Calculated properties

ordered Lu2P0.5As0.5Bi (P2/m)
functional: DFT-PBEsol
V/N: 24.6 Å3/atom

ordered SrAg3Al0.5Ga1.5 (P-6m2)
functional: vdW-DF3-opt1
V/N: 20.4 Å3/atom

BiLaO2S (I4mm)
functional: DFT-HSE06
computed electronic band gap: 2.74 eV

BiPbCu (F-43m), at 3 gigapascals
functional: r2SCAN+SOC
V/N: 24.6 Å3/atom

MgPt2Ni (Cmmm), +2.25% shear strain between [010] and [100]
functional: r2SCAN+SOC
net spin moment: 0.26 μB/atom

Al4Ta (R-3m)
functional: DFT-PBEsol
V/N: 16.6 Å3/atom

Sn2As2Te5 (P-3m1), -1% biaxial strain in the (0001) plane
functional: DFT (LDA)
V/N: 28.3 Å3/atom

InGeTe2 (R-3m), uniaxial strain ∥ [1-100]: +1%, transverse dimensions constant
functional: DFT (LDA)
remark: without LO-TO splitting
highest Γ-point phonon frequency: 148 cm-1

Pt2Zr2Ca (I4/mmm)
functional: DFT-PBEsol
V/N: 22.6 Å3/atom

Ni2CoRu2 (C2/m)
functional: HSEsol
remark: doubtful: the cell isn't fully relaxed
net spin moment: 0.89 μB/atom

Cu3AsTe2Se2 (C2)
functional: DFT-r2SCAN
lowest optical phonon frequency at Γ (imaginary shown as negative): 59.46 cm-1

SiF4 (I-43m), at 6 GPa
functional: HSE06+D3
unit-cell parameter a: 4.934 angstrom
ρ: 2.878 g/cc
average nearest-neighbor distance ⟨dNN⟩: 1.558 angstrom
shortest Si nearest-neighbour distance: 1.558 angstrom
maximum first-shell bond length around silicon: 1.558 angstrom
experimental value: SiF4 (I-43m) at ambient pressure: a = 5.41 Å (128 K), density = 2.18 g/cm³

LiNbO3-type magnesium metasilicate, at 6 gigapascals
functional: DFT-r2SCAN
volumetric strain: -2.304 %

PtV3Hf2 (R-3m), uniaxially strained by +1.5% along [0001]
functional: DFT-r2SCAN
computed electronic band gap: 0.00 eV

Cs2ZnPo2 (P-1)
functional: DFT-PBEsol
max. Γ phonon freq. (computed cell): 276.4 cm-1

BiAl2SbO8 (Immm)
functional: HISS+SOC
computed smallest valence-to-conduction band gap at the same k-point: 3.709 eV

B6N5As (Pmm2)
functional: DFT (LDA)
average DOS within approximately ±0.4 eV of the Fermi level: 0.030 states/eV per atom

Ga2V3TaC2 (P3m1)
functional: DFT-HSE06
average DOS within approximately ±0.2 eV of the Fermi level: 0.413 states/eV per atom

NaH2N (P-421m), (001)-plane biaxial strain: -1.5%, cell clamped out of plane
functional: HSE06+D3
computed smallest valence-to-conduction band gap at the same k-point: 4.165 eV
strain energy per atom: 1.282 meV/atom
⟨σ∥⟩ (tension positive): -1.150 GPa

SrZrSi2O7 (Cmcm)
functional: DFT-r2SCAN
lowest optical phonon frequency at Γ (imaginary shown as negative): 70.81 cm-1
one-third of the trace of the high-frequency dielectric tensor: 3.027
directionally averaged long-wavelength refractive index: 1.740

SnTi2 (P63/mmc), at 4 gigapascals
functional: DFT-r2SCAN
remark: doubtful: the average over energy may be far from the value at the Fermi level itself, and can even change the other way
average DOS within approximately ±0.2 eV of the Fermi level: 0.442 states/eV per atom

YKSeTe (R3m)
functional: DFT-PBEsol
formation energy per atom: -1.57 eV per atom

TiSnGe2O8 (Imm2)
functional: DFT-r2SCAN
formation energy per atom: -2.16 eV per atom

ordered MgGeP1.5Sb0.5 (C2)
functional: DFT-r2SCAN
average Mg-site bond length (4 nearest neighbors): 2.613 angstrom

Ca2ThS4 (Cmmm), -1.5% uniaxial strain along [001]
functional: DFT-r2SCAN
lowest optical phonon frequency at Γ (imaginary shown as negative): 62.22 cm-1
one-third of the trace of the high-frequency dielectric tensor: 4.516
directionally averaged long-wavelength refractive index: 2.125

chalcopyrite ZnSiP2 (I-42d)
functional: DFT (LDA)
remark: doubtful: it includes the strain energy of another functional's geometry
formation energy per atom: -0.32 eV per atom
experimental value: formation enthalpy = -123.9 kJ/mol, or -0.321 eV/atom

Ba2SiO4 (I4/mmm)
functional: TM
V/N: 13.9 Å3/atom
experimental value: Ba2SiO4 (Pnma): volume = 15.84 Å³/atom (diffraction)

K4H3F (I4/mmm), at 3 gigapascals
functional: DFT-r2SCAN
volumetric strain: -11.97 %

4H-silicon carbide, +3% biaxial strain parallel to (10-10)
functional: OFR2
strain energy per atom: 29.20 meV/atom
⟨σ∥⟩ (tension positive): 14.71 GPa

ordered Na0.5Li0.5CaAs0.5P0.5 (Pm), SL with (m, n) = (2, 2)
functional: DFT-HSE06
computed electronic band gap: 2.38 eV

W2BaSe6 (C2/m)
functional: HISS+SOC
computed electronic band gap: 1.25 eV

Ca2C3 (Pnnm)
functional: MACE-MPA-0+D3(BJ) (machine-learned potential)
remark: without LO-TO splitting
highest Γ-point phonon frequency: 1563 cm-1